Calculated properties

With PBEsol, we obtain for Au2As (space group Fm-3m) a DOS near EF (about ±0.2 eV) of 0.287 states/eV per atom, an avg. Fermi velocity vF of 8.347 10⁵ m/s, a free-carrier plasma energy averaged over all directions of 5.254 eV and a mean ρ0 × λ over crystal directions of 15.44 10⁻¹⁶ Ω m². Calculations on Cu1 Sc1 Zn2 (space group Fm-3m) with vdW-DF3-opt1 yield a DOS near EF (about ±0.2 eV) of 0.385 states/eV per atom and an avg. Fermi velocity vF of 5.565 10⁵ m/s. With HLE17, we obtain for Co2 Ni1 Pt1 Ru2 (space group P4/mmm) (remark: doubtful) a DOS near EF (about ±0.2 eV) of 0.940 states/eV per atom, a spin polarisation near the Fermi level of 3.46 % and a largest atomic spin magnetic moment of 1.919 μ_B. Calculations on TaV3N4 (space group Cmm2) with r2SCAN yield a DOS near EF (about ±0.2 eV) of 0.090 states/eV per atom. Calculations on Cu1 La2 Pt1 (space group Amm2) (biaxial ε∥ = -2.4%, (100) plane) with HSE06 yield a DOS near EF (about ±0.2 eV) of 0.729 states/eV per atom, an avg. Fermi velocity vF of 4.417 10⁵ m/s, an E_strain of 6.766 meV per atom and a half-trace of the in-plane stress tensor (compression negative) of -1.941 GPa. With r2SCAN, we obtain for Al2 In6 O1 (space group Fm-3m) (in the Sc6Al2O lattice) (remark: doubtful) a DOS near EF (about ±0.2 eV) of 0.381 states/eV per atom. With LDA, we obtain for Al1 Cu3 (space group Immm) (in the Au3Al lattice) a DOS near EF (about ±0.2 eV) of 0.343 states/eV per atom and an avg. Fermi velocity vF of 8.657 10⁵ m/s. With r²SCAN+SOC, we obtain for BaLa2InN (space group P4/mmm) a DOS near EF (about ±0.2 eV) of 0.648 states/eV per atom. With PBEsol, we obtain for Cu2 In4 Ni1 (space group R-3m) (biaxially strained by +3% in the (0001) plane, cell otherwise fixed) a DOS near EF (about ±0.2 eV) of 0.451 states/eV per atom, an E_strain of 17.14 meV per atom and a half-trace of the in-plane stress tensor (compression negative) of 4.527 GPa. With OFR2, we obtain for Al1 Co2 Ge2 (space group P-3m1) a DOS near EF (about ±0.2 eV) of 0.378 states/eV per atom. Calculations on Ge1 Ti1 V1 (space group P4/nmm) with optB88-vdW yield a DOS near EF (about ±0.2 eV) of 0.568 states/eV per atom. Calculations on As2 In1 N2 Sc3 (space group P3m1) with PBEsol yield a DOS near EF (about ±0.2 eV) of 0.510 states/eV per atom. With BEEF-vdW, we obtain for Mo1 Pt1 Ru1 Ta1 (space group Pmmm) a DOS near EF (about ±0.2 eV) of 0.781 states/eV per atom and an avg. Fermi velocity vF of 5.383 10⁵ m/s. With r²SCAN+rVV10, we obtain for Ni3 Ti5 (space group P4/mmm) (in the Ti5Ir3 lattice) a DOS near EF (about ±0.2 eV) of 1.009 states/eV per atom. Calculations on B1 Fe1 (space group Pnma) (in the VB lattice) with PBEsol yield a DOS near EF (about ±0.2 eV) of 0.954 states/eV per atom, a spin polarisation near the Fermi level of -40.77 % and a largest atomic spin magnetic moment of 1.634 μ_B. Experimentally, unstrained B1 Fe1 (Pnma) has an ordered moment of 1.1 μB (for Fe, 4 K, magnetisation). With SCAN, we obtain for La2GaNiB2N2 (space group P-4m2) a DOS near EF (about ±0.2 eV) of 0.309 states/eV per atom.